First-principles data

Calculations on orthorhombic TaW [#65] (uniaxially strained by +3% along [010]) with EAM (force field) yield a V/N of 17 Å³/atom.
With PET-OMat-S+D3(BJ) (machine-learned potential), we obtain for trigonal Mo₂S₂SeTe [#156] (biaxial ε∥ = +1.2%, (0001) plane) a V/N of 20 Å³/atom.
Calculations on rhombohedral Ni₄GeSi₃ [#146] (biaxial ε∥ = -2.4%, (0001) plane) with DFT (PBEsol) yield a V/N of 11 Å³/atom.
Calculations on IrO2 [P42/mnm] (-3% uniaxial strain along [001]) with PET-OMat-S (machine-learned potential) yield a V/N of 11 Å³/atom. In experiments on unstrained IrO2 (P42/mnm), the volume is 10.68 Å³/atom (diffraction).
With DFT (PBE), we obtain for monoclinic TaNbW₂ [#12] (ordering with C2/m symmetry, 67% of pairs unlike) a V/N of 17 Å³/atom.
With GFN1-xTB (tight binding), we obtain for PbGe5C6 [P3m1] a V/N of 13 Å³/atom.
Calculations on In3As2Sb [P3m1] with DFT (PBEsol) yield a V/N of 30 Å³/atom.
Calculations on FeCoNi2 [F-43m] with SevenNet-0 (machine-learned potential) yield a V/N of 11 Å³/atom.
Calculations on orthorhombic SiC (carborundum) [#44] (biaxial ε∥ = -1.5%, (001) plane) with PET-OMat-S (machine-learned potential) yield a V/N of 11 Å³/atom. In the lab, unstrained SiC (R3m) shows a volume of 10.36 Å³/atom (diffraction).
Calculations on cubic TlMnF₃ (thallium manganese trifluoride) [#221] with PET-OMat-S (machine-learned potential) yield a V/N of 16 Å³/atom.
Calculations on trigonal B₈NAs₄Sb₃ [#156] with PET-OMat-S (machine-learned potential) yield a V/N of 15 Å³/atom.
Calculations on monoclinic ScGaO₃ [#8] with DFT-LDA yield a V/N of 11 Å³/atom.
Calculations on rock-salt PbTe [Fm-3m] with DFT (PBE) yield a V/N of 36 Å³/atom. Experiment gives it a volume of 33.90 Å³/atom (diffraction).
Calculations on rhombohedral Ru₄Ge₃Si [#146] (biaxial ε∥ = +2%, (0001) plane) with DFT (PBE) yield a V/N of 15 Å³/atom.
With DFT (PBE), we obtain for hexagonal Ta₃HfC₂ [#194] a V/N of 14 Å³/atom.
With SevenNet-0 (machine-learned potential), we obtain for hexagonal Li₂MgPb [#194] (biaxial ε∥ = +1.2%, (101̄0) plane) a V/N of 23 Å³/atom. Experiment gives unstrained Li2MgPb (Fm-3m) a volume of 19.49 Å³/atom (diffraction).
With PET-OMat-S (machine-learned potential), we obtain for rhombohedral Sn₃PO₄F₃ [#146] a V/N of 19 Å³/atom. When Sn3PO4F3 (R3) is measured, the volume is 17.34 Å³/atom (diffraction).
With MACE-MPA-0 (machine-learned potential), we obtain for tetragonal GeZr₃O₈ [#139] a V/N of 11 Å³/atom. Measurements on GeZr3O8 (I-42m) find a volume of 10.91 Å³/atom (diffraction).
With PET-MAD-S 1.6 (machine-learned potential), we obtain for hexagonal TaN (tantalum(III) nitride) [#186] a V/N of 13 Å³/atom. In experiments on TaN (P6/mmm), the volume is 11.31 Å³/atom (diffraction).
With DFT (PBE), we obtain for rhombohedral Cu₃NbSe₃S [#160] (biaxial ε∥ = +2%, (112̄0) plane) a V/N of 24 Å³/atom.
Calculations on tetragonal CrFeGa₂ [#123] (uniaxially strained by +0.8% along [110]) with MACE-MPA-0 (machine-learned potential) yield a V/N of 14 Å³/atom.
With r2SCAN meta-GGA, we obtain for tetragonal VAl [#123] a V/N of 14 Å³/atom.
With PBE+D3(BJ), we obtain for TaSnMo2Se8 [P-6m2] a V/N of 21 Å³/atom.
With GFN1-xTB (tight binding), we obtain for cubic Ti₂C (dititanium carbide) [#227] (biaxial ε∥ = +3%, (001) plane) a V/N of 13 Å³/atom.